{"compound": "InAg2BaSe4", "space_group": "I-42m, No. 121", "method": "hybrid DFT (HSE06)", "mean atomic volume [Å³ per atom]": 27.5}
{"compound": "Ti2Si2O7", "space_group": "C2/m", "method": "DFT (PBEsol)", "electronic density of states near the Fermi level (within about 0.4 eV) [states/eV per atom]": 0.474, "spin polarization ratio near the Fermi energy [%]": 67.39, "largest local spin magnetic moment μ_spin [Bohr magnetons]": 0.658}
{"compound": "OsLiCl6", "space_group": "R-3, No. 148", "method": "SevenNet-0 (machine-learned potential)", "lowest Γ-point phonon frequency excluding acoustic modes (imaginary reported as negative) [cm^-1]": 42.51}
{"compound": "PtPdRh6", "space_group": "Cmmm, No. 65", "method": "MACE-MPA-0 (machine-learned potential)", "remark": "without LO-TO splitting", "highest optical phonon frequency at Γ [cm^-1]": 225}
{"compound": "ZrSnGe2O8", "space_group": "P-42m, No. 111", "method": "revTPSS", "remark": "doubtful: it includes the strain energy of another functional's geometry", "heat of formation [eV per atom]": -1.90}
{"compound": "RuYPO", "space_group": "P4/nmm, No. 129", "system": "+1% biaxial strain in the (001) plane, other dimensions held", "method": "hybrid DFT (HSE06)", "electronic density of states near the Fermi level (within about 0.2 eV) [states/eV per atom]": 0.234}
{"compound": "TaRb3Se4", "space_group": "I-43m, No. 217", "method": "AM05", "CBM effective mass [m0]": 0.89}
{"compound": "SnInAg", "space_group": "C2/m, No. 12", "system": "-1% uniaxial strain along [001]", "method": "PET-MAD-S 1.6 (machine-learned potential)", "mean atomic volume [Å³ per atom]": 24.7}
{"compound": "Al2B4As3PSb2", "space_group": "Cm", "system": "-3% uniaxial strain along [010]", "method": "hybrid DFT (HSE06)", "unit-cell edge length a [Å]": 19.47, "b [Å]": 3.558, "lattice parameter c [Å]": 6.390, "mass per unit volume [g cm⁻³]": 4.748, "average nearest-neighbor distance [Å]": 2.150, "shortest center-to-vertex distance in the Sb coordination polyhedron [Å]": 2.218}
{"compound": "Bi2TeO6", "space_group": "Cmce", "method": "PET-OMat-S (machine-learned potential)", "mean atomic volume [Å³ per atom]": 13.9}
{"compound": "RuNb5", "space_group": "P4/mmm, No. 123", "method": "WC", "calculated bandgap energy [eV]": 0.00}
{"compound": "Al8Ru2Ni3Rh3", "space_group": "P4/mmm, No. 123", "method": "DFT (r2SCAN)", "electronic density of states near the Fermi level (within about 0.4 eV) [states/eV per atom]": 0.327, "GH [GPa]": 105.6, "Hill Young's modulus EH [GPa]": 269.8, "C11 [GPa]": 357.9, "C12 [GPa]": 100.2, "C13 [GPa]": 145.0}
{"compound": "Kr", "space_group": "R-3m, No. 166", "system": "at 8 GPa", "method": "DFT-LDA", "remark": "doubtful: it includes the strain energy of another functional's geometry", "enthalpy relative to the fcc phase [meV atom⁻¹]": -0.040}
{"compound": "Ti3Nb2V2N7", "space_group": "R3m", "system": "+2.25% biaxial strain in the (0001) plane", "method": "DFT (r2SCAN)", "remark": "doubtful", "total energy per atom referenced to zero strain [meV atom⁻¹]": 12.35}
{"compound": "Ag2N2C2SO", "space_group": "Pm, No. 6", "method": "rev-vdW-DF2", "mean atomic volume [Å³ per atom]": 17.2}
{"compound": "C18H10Cl2O2S2", "space_group": "P-1, No. 2", "system": "-3.6% uniaxial strain along [100], other dimensions held", "method": "rVV10", "remark": "doubtful", "hole eff. mass (directional harmonic avg.) [m0]": 6.271}
{"compound": "chalcopyrite AlCuTe2", "system": "-3% biaxial strain in the (001) plane", "method": "B3LYP", "calculated bandgap energy [eV]": 2.59, "measured": "unstrained AlCuTe2 (chalcopyrite, I-42d): band gap = 2.06 eV (300 K)"}
{"compound": "AmOCl", "space_group": "P4/nmm, No. 129", "system": "+2.25% uniaxial strain along [110]", "method": "DFT (PBEsol)", "magnetization M [μB per atom]": 2.00}
{"compound": "Pt2Si3", "space_group": "P63/mmc", "system": "+1% uniaxial strain along [11-20], other dimensions held", "method": "DFT (r2SCAN)", "electronic density of states near the Fermi level (within about 0.2 eV) [states/eV per atom]": 0.257, "total energy per atom referenced to zero strain [meV atom⁻¹]": 1.177, "axial stress under uniaxial loading (tensile positive) [GPa]": 2.349}
{"compound": "AlB2-type CrB2", "method": "BEEF-vdW", "remark": "doubtful", "mean atomic volume [Å³ per atom]": 7.7, "measured": "volume = 7.82 Å³/atom (diffraction)"}
{"compound": "SnLi2F6", "space_group": "P321, No. 150", "system": "+2% biaxial strain in the (10-10) plane, other dimensions held", "method": "evGW0@r2SCAN", "calculated direct band gap [eV]": 10.70}
{"compound": "thortveitite-type Mg2As2O7", "space_group": "C2/m, No. 12", "system": "+2% uniaxial strain along [010]", "method": "DFT-LDA", "CBM effective mass [m0]": 0.40}
{"compound": "Cu2B2SSe3", "space_group": "Pc, No. 7", "method": "DFT (r2SCAN)", "CBM effective mass [m0]": 0.43}
{"compound": "Si2CGe", "space_group": "Pmc21, No. 26", "system": "-1.5% biaxial strain in the (100) plane", "method": "hybrid DFT (HSE06)", "electronic density of states near the Fermi level (within about 0.2 eV) [states/eV per atom]": 0.023}
{"compound": "W3TiS6Se2", "space_group": "R-3m, No. 166", "method": "PET-OMAD-S (machine-learned potential)", "C44 [GPa]": 43.12, "Poisson's ratio (Hill)": 0.274, "polycrystalline longitudinal elastic wave velocity vl [km/s]": 4.148, "speed of sound (shear waves, polycrystal) [km/s]": 2.314, "Debye temperature derived from elastic moduli [K]": 293.7}
{"compound": "Ni6FeHf", "space_group": "P4/mmm, No. 123", "method": "DFT (PBEsol)", "mean atomic volume [Å³ per atom]": 11.5}
{"compound": "Mo3Rh4Ni", "space_group": "Cmm2", "method": "DFT-LDA", "electronic density of states near the Fermi level (within about 0.2 eV) [states/eV per atom]": 1.010}
{"compound": "CSe2", "space_group": "Pbcn, No. 60", "method": "r2SCAN+rVV10", "unit-cell edge length a [Å]": 6.071, "b [Å]": 7.938, "lattice parameter c [Å]": 7.233, "mass per unit volume [g cm⁻³]": 3.239, "average nearest-neighbor distance [Å]": 1.692, "min. NN distance for C [Å]": 1.692}
{"compound": "C7H6ClNO4S", "space_group": "P-1, No. 2", "system": "-1.5% uniaxial strain along [001]", "method": "PET-OMat-S+D3(BJ) (machine-learned potential)", "mean atomic volume [Å³ per atom]": 10.8, "measured": "unstrained C7H6ClNO4S (P-1): volume = 11.39 Å³/atom (298 K, diffraction)"}
{"compound": "PbRh2As", "space_group": "Pmc21, No. 26", "method": "rev-vdW-DF2", "calculated bandgap energy [eV]": 0.00}
{"compound": "Nb2O5", "space_group": "C2/m", "system": "+2.25% shear strain between [100] and [010]", "method": "hybrid DFT (HSE06)", "CBM effective mass [m0]": 0.73, "measured": "Nb2O5 (α): electron mass = 4 m_e (oxygen-deficient, n-type, Seebeck effect)"}
{"compound": "ScGaIn4N6", "space_group": "P3, No. 143", "method": "SevenNet-l3i5+D3(BJ) (machine-learned potential)", "GH [GPa]": 49.99, "Hill Young's modulus EH [GPa]": 133.6, "C11 [GPa]": 208.2, "C12 [GPa]": 114.4, "C13 [GPa]": 91.33, "C33 [GPa]": 217.0}